Simulation summary

Crystal & Symmetry & System & Theory & Remark & Atomic volume [Å³ per atom] & lab value \\
\hline
ordered Al0.75In0.25PS3Se & P1 & - & DFT-PBEsol & - & 23.4 & - \\
Ti2SiCrC4 & P3m1 & - & MACE-MPA-0 (machine-learned potential) & - & 11.7 & - \\
YIrGe2 & Cmcm & - & DFT-PBEsol & - & 19.0 & - \\
Cu2CdGeS2Te2 & Ama2 & (100)-plane biaxial strain: +1.6% & DFT-PBEsol & - & 23.9 & - \\
V2OH2F2 & C2/c & - & DFT-HSE06 & - & 11.0 & - \\
Magnéli phase W18O49 & - & - & PET-MAD-S 1.6 (machine-learned potential) & - & 13.1 & volume = 13.16 Å³/atom (diffraction) \\
Ni5Cu3In4 & P3m1 & - & PET-OMat-S (machine-learned potential) & - & 14.3 & - \\
CsK2AsO4 & I-42m & - & DFT-r2SCAN & - & 20.2 & - \\
Cs2Ca2PAs & P4mm & - & DFT-PBEsol & - & 34.7 & - \\
Lu2GaSi2 & Immm & - & DFT-r2SCAN & - & 19.0 & - \\
NaIn2Cl3 & Immm & - & DFT (LDA) & - & 26.2 & - \\
Sr3In3Ge2TaO14 & P321 & - & DFT-PBEsol & - & 14.7 & - \\
Sc2AlBN4 & P-6m2 & - & DFT-PBEsol & - & 11.0 & - \\
CH3N3O2Se & P-1 & at 2 GPa & PET-OMat-S+D3(BJ) (machine-learned potential) & - & 10.8 & - \\
PtAu2AgIn2 & R3m & at 4.5 GPa & DFT-r2SCAN & - & 20.4 & - \\
Ti2V2CN3 & Cmmm & +1.2% axial strain in the [001] direction & PET-OMat-S (machine-learned potential) & - & 9.4 & - \\
ordered Ba0.5Sr0.5RhO3 & P3m1 & - & DFT-PBEsol & - & 13.9 & - \\
ScFeO3 & R-3c & - & PET-OMat-S (machine-learned potential) & - & 11.0 & - \\
Zr2WTi2C5 & R-3m & - & DFT-HSE06 & - & 11.1 & - \\
M'-YTaO4 & - & - & MACE-MPA-0+D3(BJ) (machine-learned potential) & - & 12.4 & volume = 12.21 Å³/atom (diffraction) \\
MnGa4 & Im-3m & - & DFT-HSE06 & not the ground state & 17.4 & - \\
Sc3As2Se & P6_3/mmc & +3% axial strain in the [0001] direction & DFT-r2SCAN & - & 21.0 & - \\
GaAl3BP5 & R3m & - & PET-MAD-S 1.6 (machine-learned potential) & - & 18.7 & - \\
CdZn5Se4Te2 & P31m & (0001)-plane biaxial strain: -1.6% & DFT-HSE06 & - & 25.4 & - \\
CaScSb2 & I4/mmm & (001)-plane biaxial strain: +1.2% & r2SCAN+rVV10 & - & 28.5 & - \\
Mn2AlB2 MAB phase & - & - & MACE-MPA-0 (machine-learned potential) & - & 9.0 & volume = 9.35 Å³/atom (diffraction) \\
ordered Ga0.75Al0.25P0.25As0.75 & Pmm2 & -3% axial strain in the [100] direction & DFT-HSE06 & - & 21.8 & - \\
Ti2V6SiGe3 & C2 & - & DFT-PBEsol & - & 14.1 & - \\
Eu2Zn7Al & P-4m2 & +1% axial strain in the [110] direction & MACE-MPA-0 (machine-learned potential) & - & 20.1 & - \\
ScPt6Cd & P4/mmm & - & DFT-r2SCAN & - & 15.9 & - \\
Zr4NbC4 & I4/m & - & PET-OMat-S (machine-learned potential) & - & 14.1 & - \\
Mo2O3 & R-3c & -1% uniaxial strain along [11-20] & DFT-r2SCAN & - & 10.5 & - \\